Calculated properties

- Na4CuTl3 in P-4m2: PBE+D3(BJ) calculated band-gap energy 0.00 eV
- CaSnBi2 in P4/mmm: AM05 (remark: doubtful) mean carrier speed at the Fermi energy 8.155 10⁵ m/s
- AgInClBr in Amm2, -1.5% uniaxial strain along [100], other dimensions held: rev-vdW-DF2 average nearest-neighbor distance 2.778 Å, minimum first-shell coordination distance d_min of Ag 2.615 Å, longest Ag–neighbour distance in the first coordination sphere 2.838 Å
- CuCrO2 (cuprous chromite) in C2/m, +2.4% axial strain in the [001] direction: LDA+U maximum atom-resolved spin moment 2.837 Bohr magnetons [experiment: CuCrO2 (R-3m): ordered moment = 2.8 μB (for Cr, give or take 0.2, the largest moment of an elliptical helix, at 5 K, by neutron diffraction, on a single crystal)]
- Ga2TeSe in R3m, -1.2% equibiaxial strain in (0001): PET-OMAD-S+D3(BJ) (machine-learned potential) (remark: without LO-TO splitting) maximum zone-center phonon frequency (no LO-TO splitting) 298 1/cm
- PbSnO2 in R3m: GGA-PBE (remark: without LO-TO splitting) maximum zone-center phonon frequency (no LO-TO splitting) 414 1/cm
- FeI2 (iron(II) iodide) in P-3m1, +1% axial strain in the [11-20] direction: LDA density of states N(E) averaged over approximately EF ± 0.4 eV 1.296 states/eV per atom, maximum atom-resolved spin moment 3.248 Bohr magnetons [experiment: unstrained FeI2 (P-3m1): ordered moment = 3.7 μB (for Fe)]
- HgZnTe2 in P-4m2: GGA-PBE volume per atom 32.8 Å3/atom
- InAlO3 in P6_3/mmc: MACE-MPA-0 (machine-learned potential) volume per atom 11.2 Å3/atom
- CdGeP2 (cadmium germanium phosphide) in R3m, +3% equibiaxial strain in (0001): GGA-PBEsol out-of-plane strain ε⊥ for the (0001) orientation -1.904 %
- MnFeNi6 in Fm-3m: GGA-PBE enthalpy of formation -0.11 eV per atom
- MoSn2Te6 in C2/m: LDA (remark: doubtful: it includes the strain energy of another functional's geometry) enthalpy of formation -0.08 eV per atom
- K2ClBr in P4/mmm: LDA volume per atom 26.3 Å3/atom
- Ga4Al3P7 in R3m, R3m ordered phase, 29% dissimilar pairs: PET-OMAD-S (machine-learned potential) enthalpy of formation -0.47 eV per atom
- ScSi2NbO8 in I-4m2, +2.4% biaxial strain in the (001) plane: MACE-MPA-0 (machine-learned potential) strain energy Es 11.20 meV atom⁻¹, half-trace of the in-plane stress tensor (compression negative) 6.451 GPa
- L12 Pd3Fe, -1.2% equibiaxial strain in (001): GGA-PBEsol density 11.23 g cm⁻³, average nearest-neighbor distance 2.672 Å, minimum first-shell coordination distance d_min of Pd 2.672 Å, longest Pd–neighbour distance in the first coordination sphere 2.710 Å, out-of-plane strain ε⊥ for the (001) orientation 1.526 %
- α-LiFeO2-type lithium indium oxide, at 20 GPa: GGA-PBEsol static k value 14.1
- Ti3Mo3Co7 in R3m, +1.5% equibiaxial strain in (11-20): GGA-PBEsol density of states N(E) averaged over approximately EF ± 0.4 eV 1.247 states/eV per atom, half-trace of the in-plane stress tensor (compression negative) 6.570 GPa
- Ag2Cu3Al3 in C2/m, at 4 GPa: PET-OMat-S (machine-learned potential) volume per atom 14.1 Å3/atom
- HfTiVN3 in P-3m1, P-3m1 ordered phase, 0% dissimilar pairs: r²SCAN+rVV10 density of states N(E) averaged over approximately EF ± 0.4 eV 0.489 states/eV per atom
- YScAl2N4 in Pmm2: PET-OMAD-S (machine-learned potential) minimum optical phonon frequency ω_min at the Γ point (imaginary modes negative) -167.9 1/cm
- Ge3CdS2Te2 in P4/mmm: GGA-PBE volume per atom 24.4 Å3/atom
- HfW2MoN2 in P4mm: SevenNet-0 (machine-learned potential) bulk elastic modulus 273 GPa
- B20 MnSi in P213: AM05 (remark: doubtful) volume per atom 11.1 Å3/atom [experiment: volume = 11.82 Å³/atom (diffraction)]